compound & symmetry & observed & theory & remark & calculated bandgap energy [eV] \\
\hline
wurtzite AlN & P63mc & band gap 6.2 eV (adamantine, 300 K) & r²SCAN & - & 4.88 \\
chalcopyrite BeGeAs$_{2}$ & - & - & HSE & - & 1.28 \\
Na3Pd & Fm-3m & - & r²SCAN & - & 0.00 \\
SnTi$_{3}$Y$_{4}$O$_{14}$ & R-3m, no. 166 & - & HSE & - & 4.77 \\
Ni$_{2}$HgSe$_{3}$ & P-3m1, no. 164 & - & r²SCAN & - & 0.00 \\
Cd$_{3}$K$_{2}$F$_{8}$ & R-3m, no. 166 & - & DD-RSH-CAM with spin-orbit coupling & - & 10.16 \\
MgSnP2 & I-42d & - & HSE & - & 2.10 \\
AlCdAgTe$_{3}$ & Cm, no. 8 & - & DD-r2SCANH with spin-orbit coupling & - & 1.46 \\
Cu$_{5}$La$_{4}$Sb$_{8}$ & P4mm, no. 99 & - & r2SCAN+rVV10 & - & 0.00 \\
GaAsO4 & P6222 & - & G0W0 with spin-orbit coupling & - & 6.77 \\
MoCaSr$_{2}$O$_{6}$ & P2$_{1}$/c, no. 14 & band gap 2.7 eV (powder, diffuse reflectance) & r²SCAN & - & 2.77 \\
BaSb2O6 & P-31m & - & HSE & - & 4.83 \\
Cd$_{2}$MgS$_{3}$ & Cmc2$_{1}$, no. 36 & - & HSE & - & 2.94 \\
ordered ZnSe$_{0.25}$S$_{0.75}$ & R3m, no. 160 & - & HSE & - & 2.72 \\
Os$_{2}$PrSi$_{2}$ & I4/mmm, no. 139 & - & r²SCAN & 4f levels left out & 0.00 \\
PbGa2O4 & Ama2 & - & HSE & - & 4.78 \\